Calculated properties

tetragonal HfO2 by PET-OMAD-S (machine-learned potential) => volume 11 Å^3/atom; vs lab value: HfO2 (P21/c): volume 11.53 Å³/atom (diffraction)
monoclinic Ge2SSe (Pm) by r2SCAN => computed Eg (direct) 1.180 eV; vs lab value: Ge2SSe (alloy, Pnma): smallest direct gap 1.38 eV (polarised absorption and photoreflectance)
monoclinic Ge2O8TiZr (P2), (001) in-plane biaxial strain of -0.75% by PBE => volume 12 Å^3/atom
K4AgAuBi2 (C2/m) by PBE+D3(BJ) => conduction-band effective mass 0.27 m_e
rhombohedral MgZnTe2 (magnesium zinc telluride) (R3m) by r2SCAN => volume 31 Å^3/atom
rock-salt ZnO (Fm-3m) by PBE => mean electronic dielectric constant ε∞ 5.530; vs lab value: ZnO (wurtzite, P63mc): electronic permittivity 3.75
ZnCdSe2 (P3m1) by PBEsol => computed bandgap energy 0.7 eV; vs lab value: ZnCdSe2 (alloy, F-43m): band gap 2.1 eV (experimental value quoted from Adachi's 2009 compilation)
anatase-type O2Sn (I41/amd) by LDA (VWN) => conduction-band effective mass 0.21 m_e; vs lab value: O2Sn (P42/mnm): electron mass 0.3 m_e (density-of-states)
rhombohedral S4SeZn5 (R3m), uniaxial [1-100] strain of +1% by PBEsol => volume 20 Å^3/atom
tetragonal intermetallic LaSn2Pb (P4/mmm) by PET-OMat-S (machine-learned potential) => volume 29 Å^3/atom
cubic LiRh2As (lithium rhodium arsenide) (Fm-3m), at 3 gigapascals by optB88-vdW => computed bandgap energy 0.0 eV
orthorhombic intermetallic LiPb (Amm2) by PET-MAD-S 1.6 (machine-learned potential) => volume 23 Å^3/atom; vs lab value: LiPb (R-3m): volume 22.21 Å³/atom (diffraction)
AlGaIn4Se3Te3, atomically thin sheet by HSE06@PBE => computed Eg (direct) 2.271 eV
GdB6 (Pm-3m), on the lattice of LaB6 by PBE (remark: doubtful) => density of states within about 0.2 eV of the Fermi energy 0.317 states/eV per atom, spin polarisation of the electronic states near the Fermi level -70.77 %
tetragonal O6PbSi2Sr (P4/mmm) by PBE => density 7.194 g/cc, average nearest-neighbor distance 2.008 Å, a-axis length 3.720 Å, c-axis lattice parameter 7.458 Å, mean distance between the silicon site and the 6 closest atoms 1.861 Å
monoclinic KLaCrO3 (potassium lanthanum chromium oxide) (C2) by PBEsol => volume 14 Å^3/atom
cubic Zn3Sb2 (zinc antimonide) (Pn-3m) by SCAN (remark: doubtful) => density of states within about 0.2 eV of the Fermi energy 0.281 states/eV per atom
hexagonal BaAgAs (barium silver arsenide) (P63/mmc) by MACE-MPA-0 (machine-learned potential) => C44 23.91 GPa, Hill-averaged Poisson ratio 0.227, longitudinal wave speed cL in a polycrystal 3.544 km s⁻¹, S-wave velocity of the polycrystalline material 2.106 km s⁻¹, Debye temperature from elastic constants 227.9 K
rhombohedral NiMn2SnO6 (nickel manganese tin oxide) (R3) by PBE => highest spin moment of any atom 3.913 Bohr magnetons
orthorhombic SnSi5 (tin silicide) (Imm2), at 0.5 gigapascals by optB86b-vdW => volume 22 Å^3/atom
CuAu-I-type MnPd by PW91 => density of states within about 0.4 eV of the Fermi energy 0.479 states/eV per atom, highest spin moment of any atom 3.702 Bohr magnetons; vs lab value: MnPd (CuAuI type, P4/mmm): ordered moment 4.4 μB (for Mn, 298 K, neutron diffraction)
monoclinic GeMgN2 (P21/c), (010) in-plane biaxial strain of +1% by PBEsol => strain-induced change in total energy 1.298 meV/atom, average in-plane stress (tensile positive) 1.959 GPa
hexagonal MoP (molybdenum phosphide) (P63/mmc) by PBEsol => formation energy from the elements -0.7 eV atom⁻¹
trigonal intermetallic La2ScIn9 (P-3m1), +3% biaxial strain in (0001), no Poisson relaxation by WC => density of states within about 0.4 eV of the Fermi energy 0.514 states/eV per atom